{"formula": "RbCrSnS4", "sg": "Pm", "xc": "r²SCAN+rVV10", "frequency of the lowest-lying optical mode [cm-1]": 54}
{"formula": "MgAg5", "sg": "Cmmm", "case": "(111) facet", "xc": "r²SCAN", "surface energy [J m⁻²]": 1.04}
{"formula": "ZrGe2O6", "sg": "P-31m", "xc": "r²SCAN", "shear modulus G [GPa]": 127, "Young's modulus (Y) [GPa]": 322}
{"formula": "ScInS3", "sg": "Cmc21", "xc": "r²SCAN+rVV10", "cell volume per atom [A^3/atom]": 23.3}
{"formula": "MgP2", "sg": "I4122", "case": "(100) surface", "xc": "r²SCAN", "remark": "may be polar", "surface energy [J m⁻²]": 0.83}
{"formula": "Gd2Ti2O7", "sg": "Fd-3m", "xc": "HSE", "calculated Eg (direct) [eV]": 4.49, "bandgap calculated with spin–orbit coupling (SOC) [eV]": 4.42, "experimental value": "band gap 3.5 eV (cubic pyrochlore)"}
{"formula": "SrSmAlO4", "sg": "I4mm", "xc": "r²SCAN", "bulk modulus [GPa]": 169}
{"formula": "TlMgSbO4·6H2O", "sg": "Pmn2_1", "xc": "r²SCAN+rVV10", "calculated energy band gap [eV]": 4.12}
{"formula": "Li3Tb5Te8", "sg": "R-3m", "xc": "r²SCAN+rVV10, harmonic", "lowest r2SCAN phonon frequency at zone-boundary points q = G/2 (negative if imaginary) [cm-1]": 36, "highest Γ-point phonon frequency without LO-TO splitting (r2SCAN) [cm-1]": 208, "lowest Γ-point optical phonon frequency (r2SCAN, negative if imaginary) [cm-1]": 48, "mean phonon wavenumber at the r²SCAN level [cm-1]": 113, "ZPVE (r²SCAN) [meV/atom]": 21.1, "upper bound over lower bound of the lowest forbidden phonon frequency range (DFT-r2SCAN, 1 if there is none)": 1}
{"formula": "β-MnNi", "xc": "r²SCAN", "calculated energy band gap [eV]": 0.00, "experimental value": "MnNi (L1_0, P4/mmm): band gap 0 eV (a metal, no gap)"}
{"formula": "Be5Te3Se2", "sg": "C2", "case": "temperature: 300", "xc": "r²SCAN+rVV10", "LTC in the direction of easiest heat flow at room temperature from the phonon Boltzmann equation at the r2SCAN level [W m⁻¹ K⁻¹]": 40.33, "isotope-pure κph at room temperature, averaged over directions (BTE, r2SCAN) [W m⁻¹ K⁻¹]": 54.83, "Γ_4ph/Γ_total of heat-carrying phonons at room temperature (r2SCAN, BTE) [%]": 5.6, "Λ50 at room temperature (phonon BTE, r2SCAN) [nm]": 199.9, "r2SCAN-BTE κl ∥ a at room temperature [W m⁻¹ K⁻¹]": 38.43, "κ_lat,b (300 K, BTE, r2SCAN) [W m⁻¹ K⁻¹]": 35.50}
{"formula": "rhombohedral LaAlO3", "xc": "HSE", "calculated Eg (direct) [eV]": 5.34, "experimental value": "band gap 5.6 eV (single crystal, optical measurement)"}
{"formula": "ZnGaAsS", "sg": "R3m", "case": "temperature: 300", "xc": "HSE", "largest principal value of the lattice thermal conductivity tensor at room temperature (HSE06, phonon BTE) [W m⁻¹ K⁻¹]": 20.05, "direction-averaged LTC in the isotopically pure limit at room temperature (phonon BTE at the HSE06 level) [W m⁻¹ K⁻¹]": 20.46, "4-phonon scattering normalised by total scattering for heat-transporting modes at room temperature (phonon Boltzmann equation, HSE06 hybrid DFT) [%]": 9.6, "phonon mean-free-path at a normalised accumulated thermal conductivity of 0.5 at room temperature (Peierls–Boltzmann equation, HSE06) [nm]": 197.6, "300 K lattice thermal conductivity (LTC) along a from the Peierls–Boltzmann equation using HSE06 [W m⁻¹ K⁻¹]": 20.05, "bb component of the lattice thermal conductivity tensor at room temperature (BTE with HSE06 force constants) [W m⁻¹ K⁻¹]": 20.05}
{"formula": "YMn2Pd9", "sg": "P4/mmm", "xc": "r²SCAN", "shear modulus G [GPa]": 54, "Young's modulus (Y) [GPa]": 144}
{"formula": "Mg2HgCdSe4", "sg": "I-42m", "xc": "phonons at Γ and the response to a field (r²SCAN+rVV10)", "low-frequency dielectric constant used as input to AMSET": 10.1, "effective polar-mode energy Epo [meV]": 19}
{"formula": "BaLu2O4", "sg": "Pnma", "xc": "r²SCAN0", "calculated Eg (direct) [eV]": 5.78, "density ρ [g/cc]": 8.88, "E_hull (compound itself excluded from the hull) [meV/atom]": -5}